crystal; space group; functional; result
UWC2; Pnma; the Hubbard-I limit (on PBEsol, with multiplets scaled as the lanthanides' are); "f ion's valence in the Hubbard-I limit 4; energy to bring an electron from the filled bands into the f shell, in the Hubbard-I limit 1.1 eV"
EuBeSiO4; I-4; the Hubbard-I limit (on PBEsol, with multiplets scaled to measurement); f ion's valence in the Hubbard-I limit 2
EuBe3Al2O7; R3m; the Hubbard-I limit (on PBEsol, with multiplets scaled to measurement); f ion's valence in the Hubbard-I limit 2
SmPb2Sn; P4/mmm; the Hubbard-I limit (on PBEsol, with multiplets scaled to measurement); "f ion's valence in the Hubbard-I limit 3; energy to bring an electron from the filled bands into the f shell, in the Hubbard-I limit 0.4 eV"
CeB6; Pm-3m; the Hubbard-I limit (on PBEsol, with multiplets scaled to measurement); "f ion's valence in the Hubbard-I limit 3; energy to bring an electron from the filled bands into the f shell, in the Hubbard-I limit 3.3 eV"
CeNiBC; P4/nmm; the Hubbard-I limit (on PBEsol, with multiplets scaled to measurement); "f ion's valence in the Hubbard-I limit 3; energy to bring an electron from the filled bands into the f shell, in the Hubbard-I limit 5.5 eV"
EuCuScTe3; Cmcm; the Hubbard-I limit (on PBEsol, with multiplets scaled to measurement); f ion's valence in the Hubbard-I limit 2
Tm2S3; R-3; the Hubbard-I limit (on PBEsol, with multiplets scaled to measurement); "f ion's valence in the Hubbard-I limit 3; energy to bring an electron from the filled bands into the f shell, in the Hubbard-I limit 3.5 eV"
Eu2ZnH4Br2; C2; the Hubbard-I limit (on PBEsol, with multiplets scaled to measurement); f ion's valence in the Hubbard-I limit 2
EuCu2Ge2; I4/mmm; the Hubbard-I limit (on PBEsol, with multiplets scaled to measurement); f ion's valence in the Hubbard-I limit 2
SrSm2BeO5; I4/mcm; the Hubbard-I limit (on PBEsol, with multiplets scaled to measurement); "f ion's valence in the Hubbard-I limit 3; energy to bring an electron from the filled bands into the f shell, in the Hubbard-I limit 4.1 eV"
PrAuPb; P63/mmc; the Hubbard-I limit (on PBEsol, with multiplets scaled to measurement); "f ion's valence in the Hubbard-I limit 3; energy to bring an electron from the filled bands into the f shell, in the Hubbard-I limit 1.9 eV"